Simulation summary

* ZnCd₄S₂Se₃ (No. 160), +2% biaxial strain parallel to (0001), zero out-of-plane strain: r2SCAN meta-GGA (remark: without LO-TO splitting) highest Γ-point phonon frequency 284 cm⁻¹
* As₂GeO₅ (No. 36): MACE-MPA-0 (machine-learned potential) (remark: without LO-TO splitting) highest Γ-point phonon frequency 833 cm⁻¹
* CsSnAlF6 (P1): SG4 computed band gap 4.52 eV
* BaLu₂Se₃ (barium lutetium selenide) (No. 164): DFT (PBEsol) ΔE_f -1.78 eV per atom
* La₂TiInO₆ (lanthanum titanium indium oxide) (No. 148): DFT (PBEsol) lowest zone-center optical phonon frequency (negative if imaginary) 55.41 cm⁻¹
* CuGaC₄P₂N₂ (No. 35): PET-OMAD-S (machine-learned potential) (remark: doubtful: the cell and its end members may not have kept one structure) ΔH_mix relative to CuGaC₄N₄ (P-43m) and CuGaC₄P₄ (P-43m) -38.01 meV per atom
* Ga₃C (gallium carbide) (No. 166): LDA (VWN) near-Fermi-level density of states (DOS, window half-width ≈ 0.2 eV) 0.336 states/eV per atom, mean Fermi speed 8.494 10⁵ m/s
* Al₇N₂P₅ (No. 160), fixed Ga₇N₂P₅ cell: r2SCAN meta-GGA mean distance to the closest neighbouring atom 2.174 angstrom, d_avg (Al site to first-shell neighbours) 2.251 angstrom
* SrZrSi2O7 (C2), +2% biaxial strain in the (001) plane, other dimensions held: MGGAC computed band gap 5.21 eV
* RbNa₂SbO₄ (No. 121): HSE06 hybrid DFT computed direct band gap 4.498 eV
* Ti3VC2N2 (P4mm): optB86b-vdW atomic volume 9.5 A^3/atom
* Ir2MgGa (Fm-3m): r2SCAN meta-GGA electron-phonon mass enhancement parameter λ 0.124, electron mean free path λ (300 K) 39.64 nm
* SnWO5 (Amm2): DFT-LDA ΔE_f -2.07 eV per atom
* ZrS2 (R-3m), -0.5% biaxial strain in the (0001) plane: MS0 computed band gap 1.30 eV [expt.: unstrained ZrS2 (P-3m1): band gap 1.82 eV]
* aluminium nitride (No. 136): DFT-LDA computed band gap 4.16 eV [expt.: AlN (2H, P63mc): band gap 6.2 eV (direct)]
* Y₂CrN (yttrium chromium nitride) (No. 166), +3% biaxial strain parallel to (0001), zero out-of-plane strain: MS-B86bl near-Fermi-level density of states (DOS, window half-width ≈ 0.2 eV) 0.520 states/eV per atom, mean Fermi speed 2.994 10⁵ m/s, spin polarisation of the electronic states near the Fermi level 9.92 %, largest atomic spin magnetic moment 3.987 μ_B, strain energy E_s 19.68 meV per atom, average in-plane stress (σ_xx + σ_yy)/2 (tensile > 0) 4.961 GPa
* Zr₃GeO₈ (No. 47): HSE06 hybrid DFT lowest zone-center optical phonon frequency (negative if imaginary) 70.02 cm⁻¹
* CsRbAgSb (cesium rubidium silver antimonide) (No. 40), +3% biaxial strain parallel to (001), zero out-of-plane strain: GW (G₀W₀@HSE06) computed direct band gap 2.027 eV
* Ag₃AuTe₂ (silver gold telluride) (No. 155): HSE06 hybrid DFT computed band gap 1.70 eV [expt.: Ag3AuTe2 (cubic petzite, I4132): band gap 0.58 eV (powder, 300 K, UV-Vis-NIR diffuse reflectance)]
* TeAsCl (P63mc), +2.4% uniaxial strain along [1-100]: rVV10 (remark: without LO-TO splitting) highest Γ-point phonon frequency 240 cm⁻¹
* beryllium monoxide (No. 87): r2SCAN meta-GGA atomic volume 8.0 A^3/atom [expt.: BeO (P63mc): volume 6.90 Å³/atom (diffraction)]
* γ-TiCu (No. 129): r2SCAN meta-GGA unit-cell edge length a 3.102 angstrom, length of lattice vector c 5.862 angstrom, theoretical density 6.560 g/cm^3, mean distance to the closest neighbouring atom 2.581 angstrom, shortest Cu–neighbor distance in the first coordination shell 2.539 angstrom, longest Cu–neighbour distance in the first coordination sphere 2.715 angstrom [expt.: a = 3.118, c = 5.921 Å (θ-CuTi); TiCu (amorphous): density 6.25 g/cm³]
* ScInAl₂N₄ (scandium indium aluminum nitride) (No. 10): AK13 (remark: doubtful) average electron effective mass 0.71 m₀
* Ba₂PbSrO₄ (barium lead strontium oxide) (No. 65): DFT (PBEsol) average electron effective mass 0.57 m₀
* TiPt6Pd (P4/mmm), at 5 GPa: r2SCAN meta-GGA lowest zone-center optical phonon frequency (negative if imaginary) 89.08 cm⁻¹
* Mg₂Cd₂SeTe₃ (No. 42): DFT (PBEsol) average electron effective mass 0.12 m₀
* CaLaNi₂As₂ (calcium lanthanum nickel arsenide) (No. 164): PBEsol+DMFT maximum dynamically screened moment of a d shell in the paramagnetic state 0.085 μ_B, maximum equal-time d-shell moment 0.967 μ_B, ratio of the quasiparticle effective mass to the band mass 1.330
* MgZrAuZn (F-43m): WC (remark: without LO-TO splitting) highest Γ-point phonon frequency 277 cm⁻¹
* AgGaSe2 (P-4m2), +2.4% uniaxial strain along [110], other dimensions held: MS0 strain energy E_s 3.612 meV per atom, uniaxial normal stress (compression negative) 1.699 GPa
* Ga2Al2PAs3 (Fmm2), -1.5% biaxial strain in the (001) plane: HSE06 hybrid DFT computed direct band gap 2.157 eV
* Cu2NiSiO4 (P2/m), +0.8% uniaxial strain along [001]: DFT (PBEsol) lowest zone-center optical phonon frequency (negative if imaginary) 85.50 cm⁻¹
* MoCu₄ intermetallic (No. 139): DFT (PBEsol) near-Fermi-level density of states (DOS, window half-width ≈ 0.2 eV) 0.414 states/eV per atom, direction-averaged ω_p 6.489 eV, intraband plasma frequency ω_p (E ∥ ab) 7.312 eV, unscreened plasma frequency along c 4.406 eV, orientation-averaged ρλ product 8.995 10⁻¹⁶ Ω m², (ρλ)_ab 7.271 10⁻¹⁶ Ω m²